DFT results

At the PBEsol level, C54 niobium disilicide (Fddd, #70) shows a ρ(300 K) of 25.4 μΩ·cm. Experiment gives NbSi2 (P6222) a resistivity of 50 μΩ cm.
At the PBEsol level, Ti2HfCN2 (I4mm, #107) shows a ρ(300 K) of 18.3 μΩ·cm.
According to PBEsol, nickel monoiodide (Fm-3m, #225) (remark: doubtful) has a ρ(300 K) of 14.9 μΩ·cm.
At the PBEsol level, B27 titanium monosilicide shows a ρ(300 K) of 19.4 μΩ·cm. In experiments on it, the resistivity is 63 μΩ cm (orthorhombic).
At the r²SCAN level, Al (Fm-3m) (+0.5% biaxial strain in the (110) plane) (remark: doubtful: the k-mesh, or the interpolation on it, may be too coarse) shows a ρ(300 K) of 2.2 μΩ·cm. In experiments on unstrained Al (fcc, Fm-3m), the resistivity is 2.66 μΩ cm (300 K, eddy current conductivity).
According to r²SCAN, TaWMoP3 (P-6, #174) has a ρ(300 K) of 20.6 μΩ·cm.
According to r²SCAN, RuRhAl2 (P4/mmm, #123) (1:1 superlattice) has a ρ(300 K) of 5.4 μΩ·cm.
According to PBEsol, fcc Ir (Fm-3m) (at 5 GPa) has a ρ(300 K) of 4.0 μΩ·cm. Experimentally, Ir (Fm-3m) at ambient pressure has a resistivity of 5.3 μΩ cm (293 K).
According to r²SCAN, Cr3Si-type Nb3Rh has a ρ(300 K) of 31.3 μΩ·cm.
According to r²SCAN, HfZrC2 (P4/mmm, #123) (1:1 superlattice) has a ρ(300 K) of 16.3 μΩ·cm.
At the PBEsol level, AlB2-type vanadium diboride (shear strain of +2.25% between the [0001] and [11-20] directions) shows a ρ(300 K) of 7.7 μΩ·cm. In experiments on unstrained VB2 (AlB2 type, P6/mmm), the resistivity is 16 μΩ cm (293 K).
According to r²SCAN, RuIr (P4/mmm, #123) has a ρ(300 K) of 6.6 μΩ·cm.
According to PBEsol, NbMo2 (I4/mmm, #139) has a ρ(300 K) of 4.8 μΩ·cm.
At the PBEsol level, AlB2-type lutetium diboride (remark: doubtful) shows a ρ(300 K) of 9.6 μΩ·cm.
At the PBEsol level, B2 YZn (Pm-3m, #221) (remark: doubtful) shows a ρ(300 K) of 64.9 μΩ·cm. In experiments on it, the resistivity is 30 μΩ cm (β' (ordered beta-brass type), single crystal, 298 K, approximate value).
At the PBEsol level, diyttrium carbide (R-3m, #166) (pressurized to 3 GPa) shows a ρ(300 K) of 48.7 μΩ·cm. Experimentally, Y2C (R-3m) at ambient pressure has a resistivity of 446 μΩ cm (293 K).
According to PBEsol, β-MoB2 (R-3m) has a ρ(300 K) of 9.4 μΩ·cm. Experiment gives MoB2 (phase not stated) a resistivity of 45 μΩ cm (293 K).
At the r²SCAN level, V2CN (P-6m2) shows a ρ(300 K) of 15.2 μΩ·cm.
According to PBEsol, ScRh3B (Pm-3m, #221) has a ρ(300 K) of 24.7 μΩ·cm.
At the PBEsol level, TaMo (P4/nmm, #129) (keeping the WMo lattice) shows a ρ(300 K) of 4.0 μΩ·cm.
According to r²SCAN, copper (Fm-3m, #225) (pressurized to 16 GPa) has a ρ(300 K) of 1.4 μΩ·cm. In experiments on Cu (fcc, Fm-3m) at ambient pressure, the resistivity is 1.7 μΩ cm (298 K).
According to PBEsol, osbornite (titanium nitride) (uniaxial strain ε = -3.6% along [110]) has a ρ(300 K) of 13.2 μΩ·cm. In the lab, unstrained TiN (Fm-3m) shows a resistivity of 21.7 μΩ cm (bulk).
According to PBEsol, CaLi (Pm-3m, #221) has a ρ(300 K) of 6.9 μΩ·cm.
At the PBEsol level, HfTiSi4 (F222) shows a ρ(300 K) of 11.8 μΩ·cm.